{"formula": "Si7C", "sg": "P-43m", "case": "(111)-plane biaxial strain: -0.8%", "xc": "PBEsol", "volume per atom [Å^3/atom]": 17.0}
{"formula": "ordered Ga0.75Al0.25As", "sg": "P-4m2", "case": "(001)-plane biaxial strain: +2%", "xc": "r2SCAN+D3(BJ)", "volume per atom [Å^3/atom]": 22.9}
{"formula": "AgTlTe", "sg": "Pnma", "case": "(001)-plane biaxial strain: +1.6%", "xc": "HSE06@PBE", "theoretical lowest direct band-gap energy E_dir [eV]": 1.216}
{"formula": "ordered Mo0.5W0.5S2", "sg": "P-6m2", "case": "(0001)-plane biaxial strain: -0.5%", "measured": "unstrained Mo0.5W0.5S2 (alloy, P63/mmc): smallest direct gap 1.85 eV (photoluminescence)", "xc": "LDA (VWN)", "theoretical lowest direct band-gap energy E_dir [eV]": 1.610}
{"formula": "SnGeSe2", "sg": "P4/mmm", "xc": "PBEsol", "B_0 [GPa]": 61}
{"formula": "GeS", "sg": "R3m", "case": "-3% biaxial strain in the (0001) plane", "xc": "PBEsol", "remark": "doubtful", "unit-cell edge length c [Å]": 9.695, "longest S–neighbour distance in the first coordination sphere [Å]": 2.800, "strain perpendicular to the (0001) plane [%]": 3.159}
{"formula": "ordered CsCl0.5Br0.5", "sg": "P4mm", "case": "(001)-plane biaxial strain: -1.5%", "xc": "PBEsol", "remark": "doubtful", "harmonic average of the effective mass of holes over crystal directions [mₑ]": 1.742}
{"formula": "MgS", "sg": "F-43m", "measured": "MgS (Fm-3m): volume 17.61 Å³/atom (diffraction)", "xc": "PBEsol", "volume per atom [Å^3/atom]": 22.5}
{"formula": "hcp titanium", "case": "(0001)-plane biaxial strain: +2.4%", "xc": "PW91", "density of states within about 0.2 eV of the Fermi energy [states/eV per atom]": 1.122, "mean Fermi velocity ⟨v_F⟩ [10⁵ m/s]": 2.624, "energy relative to the unstrained structure [meV atom⁻¹]": 8.571, "average in-plane stress (σ_xx + σ_yy)/2 (tensile > 0) [GPa]": 4.384}
{"formula": "BiNbO4 (bismuth orthoniobate)", "sg": "P-4m2", "xc": "PBEsol", "harmonic average of the effective mass of holes over crystal directions [mₑ]": 0.669}
{"formula": "Mg4SiGe", "sg": "R-3m", "xc": "PBE", "volume per atom [Å^3/atom]": 21.7}
{"formula": "MgCdSn2O6", "sg": "R3", "xc": "PBEsol", "electron band mass [mₑ]": 0.20}
{"formula": "CoSbO3", "sg": "P4mm", "xc": "rev-vdW-DF2", "a [Å]": 3.645, "unit-cell edge length c [Å]": 4.728, "mass density [g cm⁻³]": 6.046, "mean NN distance [Å]": 1.933, "minimum first-shell distance around O [Å]": 1.758, "longest O–neighbour distance in the first coordination sphere [Å]": 2.202}
{"formula": "Ga3PAs2", "sg": "P3m1", "xc": "HSE06", "theoretical E_g [eV]": 1.38}
{"formula": "body-centered cubic vanadium metal", "case": "(110)-plane biaxial strain: +0.5%", "measured": "unstrained V (Im-3m): volume 13.88 Å³/atom (diffraction)", "xc": "r²SCAN", "volume per atom [Å^3/atom]": 13.3}
{"formula": "ZnSn3O4", "sg": "P4mm", "case": "P = 2 GPa", "xc": "rev-vdW-DF2", "a [Å]": 3.850, "unit-cell edge length c [Å]": 8.889, "mass density [g cm⁻³]": 6.120, "mean NN distance [Å]": 2.148, "minimum first-shell distance around O [Å]": 2.000, "longest O–neighbour distance in the first coordination sphere [Å]": 2.256}
{"formula": "Pb2SSe", "sg": "P4mm", "xc": "rev-vdW-DF2", "ΔE_f [eV per atom]": -0.60}
{"formula": "AlBN2", "sg": "Pmm2", "xc": "HSE06@PBE", "theoretical lowest direct band-gap energy E_dir [eV]": 4.178}
{"formula": "LuAuGe", "sg": "P63mc", "case": "+0.5% uniaxial strain along [0001]", "xc": "PBE", "average strain perpendicular to the loading direction [%]": -0.102}
{"formula": "MoTiSe2Te2", "sg": "P3m1", "xc": "rev-vdW-DF2", "density of states within about 0.2 eV of the Fermi energy [states/eV per atom]": 0.389}
{"formula": "TaAs", "sg": "I41md", "measured": "highest zone-centre phonon 261 cm⁻¹ (at room temperature, by polarised Raman scattering, on a single crystal)", "xc": "LDA", "remark": "without LO-TO splitting", "maximum zone-center phonon frequency (no LO-TO splitting) [cm^-1]": 263}
{"formula": "CdCoC2S6", "sg": "R-3", "xc": "PBE", "density of states within about 0.2 eV of the Fermi energy [states/eV per atom]": 0.405, "spin polarization near E_F [%]": 92.62, "largest local spin magnetic moment μ_spin [μB]": 0.743}
{"formula": "SnGeSeTe", "sg": "R3m", "case": "(11-20)-plane biaxial strain: -1%", "xc": "LDA", "theoretical lowest direct band-gap energy E_dir [eV]": 0.330}
{"formula": "W5Ge4Si6", "sg": "Cm", "xc": "PBEsol", "theoretical E_g [eV]": 0.00}
{"formula": "T1-phase sodium metaniobate", "case": "under biaxial strain of -4.5% in the (001) plane, other dimensions fixed", "xc": "PBEsol", "harmonic average of the effective mass of holes over crystal directions [mₑ]": 1.824, "energy relative to the unstrained structure [meV atom⁻¹]": 52.83, "average in-plane stress (σ_xx + σ_yy)/2 (tensile > 0) [GPa]": -17.42}
{"formula": "Li2TaTe2", "sg": "P-4m2", "xc": "rSCAN", "remark": "doubtful: it includes the strain energy of another functional's geometry", "ΔE_f [eV per atom]": -0.27}
{"formula": "Sc3GaO6", "sg": "R3", "xc": "revTPSS", "theoretical E_g [eV]": 4.48}
{"formula": "In2AlP2Sb", "sg": "Imm2", "case": "under uniaxial strain of -1% in the [001] direction", "xc": "r²SCAN", "theoretical E_g [eV]": 0.73}
{"formula": "Sc2Ge2Te5", "sg": "P-3m1", "xc": "rev-vdW-DF2", "electron band mass [mₑ]": 0.50}
{"formula": "BaSrTi2O6 (BST 50/50)", "sg": "Pm", "case": "(100)-plane biaxial strain: -1.6%", "xc": "rigid-ion Morse (force field)", "remark": "doubtful", "energy relative to the unstrained structure [meV atom⁻¹]": 4.682, "average in-plane stress (σ_xx + σ_yy)/2 (tensile > 0) [GPa]": -3.926}
{"formula": "Pt3S2Se4", "sg": "P-3m1", "case": "+0.75% uniaxial strain along [11-20]", "xc": "PBE+D3(BJ)", "volume per atom [Å^3/atom]": 19.0}
{"formula": "NaLiIn2Se4", "sg": "C2221", "xc": "PET-OMat-S (machine-learned potential)", "volume per atom [Å^3/atom]": 30.8}